Calculated properties

Within DFT-r2SCAN, HfNbO₈Ti₂ (Cmm2) (pressure: 2.5 GPa) is found to have a magnetic moment of 0.09 μB/atom.

Within HSEsol, a two-dimensional crystal of CrSe₄Ta (uniaxial Δa/a_0 = +1.6%, with a the shortest lattice vector) is found to have a magnetic moment of 0.47 μB/atom.

manganese distannide (MnSn₂) (Fddd) was studied in DFT-PBE (remark: not the ground state), where its magnetic moment equals 0.75 μB/atom.

Within DFT-r2SCAN, La2TiFeO6 (P4/mmm) is found to have a magnetic moment of 0.39 μB/atom.

Within DFT-PBE, Cr₅Te₈ (P-3m1) (biaxially strained by +2% in the (0001) plane) is found to have a magnetic moment of 1.10 μB/atom. As measured, unstrained CrTe1.6 (alloy, C2/m) has a saturation moment per atom of 0.9231 μB (saturation magnetization).

Within PBEsol+U, Ba2FeNbO6 (P4/mmm) (at 7.5 GPa) is found to have a magnetic moment of 0.50 μB/atom.

nickel oxide (NiO) (R-3m) (biaxially strained by +3% in the (0001) plane) was studied in AM05, where its magnetic moment equals 0.00 μB/atom.

Tl2Pb2CrO6 (I4/mmm) (on the lattice of Tl2Pb2CuO6) was studied in PBE+rVV10L+U, where its magnetic moment equals 0.17 μB/atom.

Within DFT-PBE, MnCoPdNi (Pmmm) is found to have a magnetic moment of 1.48 μB/atom.

Within RPBE, CoF2 (P42/mnm) (remark: not the ground state) is found to have a magnetic moment of 1.00 μB/atom.

MnTe (I-4m2) (at 3 GPa) was studied in DFT-r2SCAN, where its magnetic moment equals 0.00 μB/atom.

Within DFT-r2SCAN, Ag₃Co₃Fe₂ (P4mm) is found to have a magnetic moment of 1.44 μB/atom.

FeNiPt₂ (P4/mmm) (biaxially strained by +1% in the (110) plane) was studied in DFT-r2SCAN, where its magnetic moment equals 1.28 μB/atom.

Ba₂LaO₆Ru (R-3) (pressure: 2.5 GPa) was studied in DFT-PBEsol, where its magnetic moment equals 0.30 μB/atom.

Within DFT-r2SCAN, AuMn₂Pd (Pmmm) is found to have a magnetic moment of 0.00 μB/atom.

Within DFT-PBE, CoPd (R-3m) is found to have a magnetic moment of 1.07 μB/atom. Measurements on CoPd (alloy, Fm-3m) find a saturation moment per atom of 1.165 μB (magnetic induction).

LaMnOSb (P4/nmm) (in the LaZnSbO lattice) was studied in DFT (LDA), where its magnetic moment equals 0.85 μB/atom.

Cl₂CuH₄O₂ (C2/m) was studied in DFT-PBEsol (remark: not the ground state; doubtful), where its magnetic moment equals 0.11 μB/atom.

CrF₇MgNa₂ (Imma) was studied in PBE+U, where its magnetic moment equals 0.27 μB/atom.

Within DFT-r2SCAN, Co₃Pd₂RuSi₃ (Amm2) (strained +2.25% in shear between [001] and [100]) is found to have a magnetic moment of 0.42 μB/atom.

CoPd₃ (P4/mmm) (pressure: 4 GPa) was studied in DFT-PBEsol, where its magnetic moment equals 0.70 μB/atom. As measured, CoPd3 (phase not stated) at ambient pressure has a saturation moment per atom of 0.84 μB.

Within DFT-r2SCAN, Y2MoN2O2 (P-6m2) (at 2.5 GPa) is found to have a magnetic moment of 0.16 μB/atom.

SSeV (P-3m1) (in the TiSSe lattice) was studied in PBE+D3(BJ), where its magnetic moment equals 0.28 μB/atom.

La₂NiO₄ (Fmmm) was studied in DFT-PBE, where its magnetic moment equals 0.00 μB/atom.

Within DFT-r2SCAN, AsMn₂Na₂Sb (P4mm) (remark: not the ground state) is found to have a magnetic moment of 1.22 μB/atom.

FeNi₆Pt (Cmcm) (biaxially strained by +0.75% in the (010) plane) was studied in rVV10, where its magnetic moment equals 0.85 μB/atom.

brownmillerite AlCa₂MnO₅ was studied in PBE+U, where its magnetic moment equals 0.44 μB/atom.

Within DFT-PBEsol, a two-dimensional crystal of ordered VS₁.₅Se₀.₅ is found to have a magnetic moment of 0.27 μB/atom.

BaCo2As4 (Fddd) was studied in DFT-PBE, where its magnetic moment equals 0.14 μB/atom.

Mg3Mn2O6 (R-3c) was studied in PBE+U, where its magnetic moment equals 0.18 μB/atom.

Within BLYP, CdFeO₄Sr₂ (I4/mmm) (biaxially strained by -2.4% in the (100) plane) is found to have a magnetic moment of 0.35 μB/atom.

Within DFT-r2SCAN, α-cobalt sulfate (pressure: 3 GPa) is found to have a magnetic moment of 0.50 μB/atom.